Calculated properties

With BLYP, we obtain for PdNiSn4 in #123 (+1.5% strain applied along the [001] axis) an average volume per atom of 24.2 Å³/atom. With PBEsol+D3(BJ), we obtain for Cs2AuAs in #63 (remark: doubtful: it relaxed to a cell whose proportions differ from the given one's by over 8%) an average volume per atom of 31.4 Å³/atom. Calculations on Nb3Cr5 in #65 with PET-OMat-S (machine-learned potential) yield an average volume per atom of 14.1 Å³/atom. Calculations on A15 Cr3Pt with r2SCAN yield an average volume per atom of 12.4 Å³/atom. In experiments on Cr3Pt (Pm-3n), the volume is 13.08 Å³/atom (diffraction). With HSE06, we obtain for ZnAl4As4S in R3m (-2.4% biaxial strain in the (0001) plane) an average volume per atom of 21.6 Å³/atom. Calculations on P in #166 (external pressure of 4 GPa) with SCAN+rVV10 yield an average volume per atom of 20.5 Å³/atom. As measured, P (Cmce) at ambient pressure has a volume of 19.03 Å³/atom (293 K, diffraction). With r2SCAN, we obtain for Rb4CuAu3O8 in #8 (external pressure of 2 GPa) an average volume per atom of 19.3 Å³/atom. Calculations on FeRuN4 in #18 with r2SCAN yield an average volume per atom of 8.3 Å³/atom. With MACE-MPA-0 (machine-learned potential), we obtain for Sc5Pt4Zn in #123 an average volume per atom of 18.0 Å³/atom. Calculations on Ba2SrInO in #123 with BLYP yield an average volume per atom of 33.8 Å³/atom. With HSE06, we obtain for BaZn2Si in R3m an average volume per atom of 24.7 Å³/atom. Calculations on AuSi4Sb2 in C2/m (-1% biaxial strain in the (001) plane) with HISS yield an average volume per atom of 21.0 Å³/atom. With BLYP, we obtain for MoFeGa in I4mm (remark: doubtful) an average volume per atom of 14.0 Å³/atom. With SCAN+rVV10, we obtain for VH4 in #66 an average volume per atom of 5.4 Å³/atom. With r2SCAN, we obtain for Ti2AlN in P63/mmc (+1.5% biaxial strain in the (11-20) plane) an average volume per atom of 13.4 Å³/atom. Calculations on wurtzite MgSe in P63mc (-1.5% uniaxial strain along [11-20]) with PET-MAD-S 1.6 (machine-learned potential) yield an average volume per atom of 26.2 Å³/atom. Calculations on NiAl4 in #87 with r2SCAN yield an average volume per atom of 14.3 Å³/atom. With PBEsol, we obtain for Ba3Sr3Zn2CdGe3 in Imm2 an average volume per atom of 29.9 Å³/atom. With EAM (force field), we obtain for Ti5Pt3 in #115 an average volume per atom of 16.8 Å³/atom. With r2SCAN, we obtain for SrRh2SiGe in I4mm an average volume per atom of 18.6 Å³/atom. Calculations on AgSnBi in #216 with r2SCAN yield an average volume per atom of 27.5 Å³/atom. With PBEsol, we obtain for Cd4ZnSeTe4 in #8 an average volume per atom of 31.5 Å³/atom. With BEEF-vdW, we obtain for Ti4Ru2NiAl9 in #99 an average volume per atom of 15.0 Å³/atom. Calculations on CO2 in Pbcn (at 8 GPa) with PET-OMAD-S+D3(BJ) (machine-learned potential) yield an average volume per atom of 10.3 Å³/atom. Measurements on CO2 (Pa-3) at ambient pressure find a volume of 14.82 Å³/atom (150 K, diffraction).